| crystal | space group | functional | bulk modulus [GPa] | experiment |
|---|---|---|---|---|
| Sc-Au-Zn compound Sc5Au4Zn | P4/mmm | r2SCAN | 108 | - |
| C10H10Cl6N2O2U | P-1 | r²SCAN+rVV10 | 14 | - |
| BaSrCu2As4 | Amm2 | r2SCAN | 65 | - |
| La-Y-Au-Bi compound LaYAu2Bi4 | P4mm | r²SCAN+rVV10 | 69 | - |
| Na3CaMg3AlF14 | R-3m | r2SCAN | 78 | - |
| MnPt5 | C2/m | r2SCAN | 237 | - |
| Zr-Ga compound Zr3Ga2 | P4/mbm | r2SCAN | 116 | - |
| Ti-Al compound Ti3Al | I4/mmm | r2SCAN | 111 | Ti3Al (P63/mmc): bulk modulus = 113 GPa |